crystal; space group; system; theory; remark; result; experiment
InAgSr (101̄0) surface; P6̄2m; 6.7 Å film; HSE06; -; vacuum work function 2.54 eV; -
CoAgAl2; I-4m2; (100) surface, 7.3 Å film; HSE06; -; calculated energy band gap 0.00 eV; -
Cu6InO8; Fm-3m; -; HSE06; -; formation enthalpy -0.60 eV per atom; -
BiHgCsF₆; P312; -; PBEsol; -; bulk modulus B 21 GPa; -
Sn₂AuNi₂Sb₂ (0001) surface; R3̄m; 8.8 Å film; r²SCAN; -; vacuum work function 4.61 eV; -
Ni₂Ir (001) surface; I4/mmm; 5.1 Å film; r2SCAN+rVV10; doubtful; density of states N(E) averaged over approximately EF ± 0.2 eV 1.841 states/eV per atom; -
MnTi₂Te₆; C2/m; ultrathin sheet, 1 layer; r2SCAN+rVV10; -; "mean nearest-neighbour distance 2.729 Å; thickness t measured between outermost atomic centres 3.490 Å; a-axis lattice constant 3.784 Å; lattice parameter b 19.57 Å"; -
AuSrBa₄; P2₁/m; palladium dopant on a gold site, 1 in 4; r2SCAN+D3(BJ)-ATM; -; energy of substitution 0.41 eV; -
WTa₂ (001) surface; I4/mmm; 4.9 Å film; r²SCAN; -; surface energy γ 2.92 J/m^2; -
CuAu-ordered CuInS2; P-4m2; Ru substituting for In, 1 in 8; r²SCAN; -; energy of substitution 2.26 eV; -
L12 PdCu3; Pm-3m; V substituting for Pd, 1 in 8; r²SCAN; -; energy of substitution 1.15 eV; -
Al₄InP₄As; R3m; neutral indium-on-aluminum antisite (site 2 of 4), 40-atom cell, from the pure elements; HSE06; doubtful: it includes the strain energy of another functional's geometry; formation energy E_f 0.81 eV; -
bridgmanite (MgSiO₃); Pnma; platinum dopant on a magnesium site, 1 in 8; WC; -; "total magnetic moment per cell 2 Bohr magnetons; largest on-site spin moment 1.283 Bohr magnetons"; -
AlGa₅P₂As₄; Pmm2; neutral arsenic-on-gallium antisite (site 4 of 5), 24-atom cell; PBEsol; -; calculated energy gap between occupied and unoccupied states 0.000 eV; -
PdAu; Pmma; (100) surface, 9.3 Å film; HSE06; doubtful: it includes the strain energy of another functional's geometry; surface energy γ 1.05 J/m^2; -
M'-TaYO₄; P2/c; arsenic dopant on a tantalum site, 1 in 4; evGW@r2SCAN; -; "calculated maximum gap around the Fermi energy 6.708 eV; calculated energy gap between occupied and unoccupied states 6.708 eV"; undoped TaYO4 (P2/c): band gap = 5.1 eV (powder, absorption edge and luminescence excitation)
Al₅GaP₆; P4̄m2; -; DD-RSH-CAM; -; "calculated maximum gap around the Fermi energy 2.391 eV; calculated energy gap between occupied and unoccupied states 2.391 eV"; -
InIr₂Sr₂Si; P4mm; -; r²SCAN; -; density of states N(E) averaged over approximately EF ± 0.4 eV 0.440 states/eV per atom; -
WAlN2; P3m1; neutral W-on-Al antisite (site 1 of 2), 32-atom cell, from the pure elements; MS-PBEl; doubtful: it includes the strain energy of another functional's geometry; formation energy E_f 2.92 eV; -
Mo₄W₅Ta (110) surface; P4/mmm; 4.5 Å film; HSE06; doubtful: it includes the strain energy of another functional's geometry; surface energy γ 3.36 J/m^2; -
GaCoSc₂ (110) surface; Fm3̄m; 6.8 Å film; SOGGA; "not the ground state; doubtful: it includes the strain energy of another functional's geometry"; surface energy γ 1.58 J/m^2; -
HfTiSSe3; P3m1; -; HSE06+D3(BJ); -; density of states N(E) averaged over approximately EF ± 0.4 eV 0.132 states/eV per atom; -
AlNb₂Ta (110) surface; P4/mmm; 9.5 Å film; HSE06; doubtful: it includes the strain energy of another functional's geometry; surface energy γ 2.38 J/m^2; -
Fe₂PVO₇; -; thin (010)-oriented layer, about 8 Å thick ({11-20} on the underlying hexagonal axes), with S for the outermost O; PBEsol; -; largest on-site spin moment 3.349 Bohr magnetons; -